{"compound": "monoclinic titanium vanadium oxide (TiV3O9)", "space_group": "C2/m, no. 12", "method": "r2SCAN+U", "shear modulus G [GPa]": 54, "Young's modulus [GPa]": 142}
{"compound": "orthorhombic iron cobalt phosphide (FeCoP)", "space_group": "Pnma, no. 62", "system": "(112)-oriented surface", "method": "r2SCAN meta-GGA", "electron work function [eV]": 4.6}
{"compound": "SbTe2", "space_group": "P-3m1", "method": "r2SCAN meta-GGA", "RMS Fermi velocity vF,rms [10⁵ m/s]": 10.69, "a-axis plasma frequency [eV]": 6.95, "ωp (E ∥ b) [eV]": 6.95, "plasma frequency for light polarized along c [eV]": 8.13, "in-plane ⟨ωp⟩ (r2SCAN) [eV]": 6.95}
{"compound": "hexagonal HfCr2 intermetallic", "space_group": "P6_3/mmc, no. 194", "method": "r2SCAN meta-GGA", "shear modulus G [GPa]": 57, "Young's modulus [GPa]": 147}
{"compound": "KPO2F2", "space_group": "Pnma", "method": "r2SCAN meta-GGA", "mean atomic volume [A^3/atom]": 15, "experimental value": "volume 15.87 Å³/atom (diffraction)"}
{"compound": "tetragonal Zr3GeO8", "space_group": "I-42m, no. 121", "method": "HSE06 hybrid DFT", "computed min. direct gap [eV]": 5.95}
{"compound": "tetragonal copper indium selenide (CuIn2Se4)", "space_group": "I-4, no. 82", "method": "linear response in r2SCAN", "electron-phonon coupling constant λ (r2SCAN)": 0.36}
{"compound": "trigonal palladium indium selenide (Pd2InSe3)", "space_group": "P-3m1, no. 164", "method": "r2SCAN meta-GGA", "current spin polarization (I_maj − I_min)/(I_maj + I_min) [%]": 0.00, "ωp,min over all directions [eV]": 2.59, "maximum plasma frequency over all directions [eV]": 3.22, "ρλ product [10⁻¹⁶ Ω m²]": 25.5, "ρλ figure of merit along the optimum axis [10⁻¹⁶ Ω m²]": 23.1, "resistivity times electron mean free path along the axis where the product is largest [10⁻¹⁶ Ω m²]": 32.1}
{"compound": "tetragonal magnesium zinc selenide (MgZnSe2)", "space_group": "P-4m2, no. 115", "method": "HSE06 hybrid DFT", "computed min. direct gap [eV]": 2.94, "computed band gap including spin-orbit coupling [eV]": 2.80}
{"compound": "orthorhombic nickel aluminum silicide (Ni8AlSi2)", "space_group": "Immm, no. 71", "method": "r2SCAN meta-GGA", "shear modulus G [GPa]": 87, "Young's modulus [GPa]": 228}
{"compound": "NaSbI4", "space_group": "C2/m", "method": "AMSET without the carriers' screening of phonons (r2SCAN's bands fitted to HSE06's, with spin-orbit coupling)", "relative contribution of polar optical phonons to hole scattering in the pure crystal at 600 K [%]": 96, "thermoelectric power factor (PF) anisotropy ratio, best/worst axis, with hole doping optimized for the best axis (AMSET, T = 600 K)": 1.3, "(S²σ)_max for hole doping along the highest-PF axis (AMSET, T = 600 K) [μW/(cm K²)]": 2.0, "hole conductivity σp from AMSET (10¹⁹ holes/cm³, 600 K) [S/cm]": 1, "hole drift mobility μ computed using AMSET at a carrier density of 10¹⁹ cm⁻³ and 600 K [cm2/V·s]": 1}
{"compound": "rhombohedral BaSrNBr", "space_group": "R3m, no. 160", "method": "r2SCAN meta-GGA", "average electron effective mass [m₀]": 0.62}